DFT results

In the lab, C8H7BrO2Ru (P-1) shows a volume of 12.71 Å³/atom (298 K, diffraction). We ran HSE06+D3(BJ) on C8H7BrO2Ru in P-1, no. 2 and found that its volume is 12 Å³ per atom.
We ran evGW@r2SCAN on HfTiS3Se in Cm (+5.4% shear strain between [001] and [010]) and found that its calculated band gap is 1.2 eV.